Calculated properties

Formula	Space group	System	Theory	Remark	Result	experiment
rhombohedral AsLa8S3Se4	R-3m	neutral sulfur monovacancy (V_{S}), periodic cell with 32 atoms	DFT (PBEsol)	-	average DOS within approximately ±0.4 eV of the Fermi level 0.584 states/eV per atom	-
monoclinic Ba2GaMg2	C2/c	-	r2SCAN meta-GGA	-	shortest interatomic distance d_min 2.884 angstrom	-
trigonal PS2Y3	P-3m1	neutral native phosphorus interstitial (P_{i}), periodic cell with 24 atoms	r2SCAN meta-GGA	-	max. displacement of host atoms 2.282 angstrom	-
In2Al2N3P	Pm	-	r2SCAN meta-GGA	-	lattice parameter along the a axis 5.589 angstrom; lattice constant b 3.430 angstrom; c 12.30 angstrom	-
Ti6CSb2	Fm-3m	-	SOGGA	-	average DOS within approximately ±0.2 eV of the Fermi level 1.012 states/eV per atom	-
monoclinic Ag2NiPd6Sn3	C2/m	-	SevenNet-l3i5 (machine-learned potential)	-	bulk modulus B_0 136 GPa	-
monoclinic Co2GeSn	P21/c	-	HISS	-	average DOS within approximately ±0.4 eV of the Fermi level 0.398 states/eV per atom	-
tetragonal Al3BaGa4	P4/mmm	-	DFT-LDA	-	average DOS within approximately ±0.4 eV of the Fermi level 0.292 states/eV per atom; isotropic shear modulus μ (Hill approximation) 37.19 GPa; E_Hill 93.03 GPa; second-order elastic constant C11 101.4 GPa; second-order elastic constant C12 45.03 GPa; second-order elastic constant C13 33.42 GPa	-
trigonal Ni2Se3Sn	P-3m1	-	GAM	-	E_f -0.01 eV per atom	-
Hf2Co2Au	P4/mbm	(100) surface, 10.4 Å film	DFT (PBEsol)	-	average DOS within approximately ±0.2 eV of the Fermi level 1.057 states/eV per atom	-
Rb4K2AsP	C2/m	-	SG4	-	average volume per atom 38.9 Å3/atom	-
tetragonal As2Cr2Sr	I4/mmm	neutral chromium-on-arsenic antisite (Cr_{As}), periodic cell with 25 atoms	AM05	not the ground state; doubtful	average DOS within approximately ±0.4 eV of the Fermi level 0.895 states/eV per atom; spin polarization near E_F 6.39 %; total spin magnetic moment of the cell 14.56 μ_B; maximum site-projected spin moment 2.296 μ_B	-
monoclinic Sc2SrTe4	P21/m	silver atom occupying a strontium lattice site (Ag_{Sr}), 1-in-4 replacement	r2SCAN meta-GGA	-	substitution energy E_sub 4.47 eV	-
TiSn4Se10	P-3m1	-	optPBE-vdW	-	second-order elastic constant C33 22.85 GPa; second-order elastic constant C44 6.56 GPa; Voigt-Reuss-Hill Poisson ratio ν_VRH 0.253	-
monoclinic CuInMgTe3 (010) surface	Cm	4.4-Å-thick slab	MS0	-	valence band maximum below the vacuum level 5.09 eV	-
trigonal MnO6Pd2	P-31m	neutral oxygen monovacancy (V_{O}), periodic cell with 27 atoms	rVV10	-	computed largest energy gap near the Fermi level 0.246 eV; computed energy gap between occupied and unoccupied states 0.246 eV	-
K2TiFeO6	P4mm	neutral O vacancy (next to 1 Ti), 40-atom cell, from the pure elements	HSE06 hybrid DFT	doubtful: it includes the strain energy of another functional's geometry	formation energy E_f -0.10 eV	-
orthorhombic Nb5Ru3	Cmmm	-	PET-OMat-S (machine-learned potential)	-	average volume per atom 16.5 Å3/atom	-
Sc8GeAs5	I-4	neutral As vacancy (site 2 of 2), 28-atom cell	DFT-LDA	-	average DOS within approximately ±0.4 eV of the Fermi level 0.980 states/eV per atom	-
orthorhombic IrO5W	Amm2	neutral iridium monovacancy (V_{Ir}), 28-atom cell, chemical potentials of the pure elements	vdW-DF-cx	doubtful: it includes the strain energy of another functional's geometry	formation energy E_f 1.21 eV	-
tetragonal CaNiRhSi2	I-4m2	neutral oxygen interstitial (O_{i}), periodic cell with 25 atoms	HSE06 hybrid DFT	-	average DOS within approximately ±0.4 eV of the Fermi level 0.374 states/eV per atom	-
rhombohedral BaCu2Ni (11-20) surface	R3m	6.3-Å-thick slab	MS0	-	computed band-gap energy 0.00 eV	-
tetragonal Ag5BrF4 (100) surface	I4/m	11.7-Å-thick slab	HSE06 hybrid DFT	-	electron affinity (EA) 4.39 eV	-
triclinic As2Rb2SSe3	P1	lead atom occupying an arsenic lattice site (Pb_{As}) (site 1 of 2), 1-in-8 replacement	DFT-LDA	-	computed largest energy gap near the Fermi level 1.256 eV; computed energy gap between occupied and unoccupied states 0.229 eV	-
orthorhombic CdMgTe4Zn2	Amm2	aluminum atom occupying a zinc lattice site (Al_{Zn}), 1-in-8 replacement	PET-OMat-S (machine-learned potential)	-	substitution energy E_sub 0.55 eV	-
MgMoO4	C2/c	sheet, 1 layer	HSE06+D3	-	computed minimum direct band gap 4.888 eV	MgMoO4 (C2/m): optical gap 4.97 eV (the energy at which the edge's Urbach tails converge, from 100 to 500 K, by optical absorption, on a single crystal)
Ba2SrIn	P1	Ca substituting for Ba (11-fold site), 1 in 16	DFT (PBEsol)	-	substitution energy E_sub 0.03 eV	-
La3NPBi	P21/m	-	r²SCAN+D3(BJ)-ATM+SOC	doubtful: it includes the strain energy of another functional's geometry	E_f -1.51 eV per atom	-
orthorhombic CdO3V	Pnma	-	DFT (PBEsol)	-	maximum site-projected spin moment 0.742 μ_B	-
ZrPtSi	P-62m	(10-10) surface, 20.8 Å film	r²SCAN+D3(BJ)	doubtful: it includes the strain energy of another functional's geometry	surface energy γ 2.55 J/m^2	-
YbOs2	P63/mmc	-	TM	-	average DOS within approximately ±0.4 eV of the Fermi level 0.951 states/eV per atom	-
rhombohedral C4Ti7V	R3m	-	r2SCAN meta-GGA	-	average DOS within approximately ±0.4 eV of the Fermi level 0.596 states/eV per atom	-